Within r2SCAN, CaI2 (calcium iodide) [P-3m1, No. 164] is found to have an electronic permittivity by r2SCAN of 3.58.
Within r2SCAN, AgCuAl2Te4 [I-4, No. 82] is found to have an electronic permittivity by r2SCAN of 8.15.
Within r2SCAN, ScSe2 [C2/m, No. 12] is found to have an electronic permittivity by r2SCAN of 8.92.
When AlPO4 (P3221) is measured, the electronic permittivity is 2.32 (in the basal plane, optical value quoted from Weber's handbook). Within r2SCAN, AlPO4 (aluminium phosphate) [P6_222, No. 180] is found to have an electronic permittivity by r2SCAN of 2.20.